compound & space group & theory & remark & result & measured \\
\hline
Cs2PdI6 & Fm-3m, cubic & PET-OMat-S (machine-learned potential) & - & heat of formation -0.9 eV/atom & - \\
Li$_2$AgAlN$_2$ & Pmn2$_1$ & DFT (PBE) & - & heat of formation -0.4 eV/atom & - \\
Fe$_3$O$_4$ & I4$_1$md & PET-OMat-S (machine-learned potential) & doubtful & cell volume per atom 11 Å3/atom & Fe3O4 (Fd-3m): volume 10.56 Å³/atom (diffraction) \\
HgZnS2 & P3m1 & DFT (PBE) & - & conduction-band effective mass 0.08 mₑ & - \\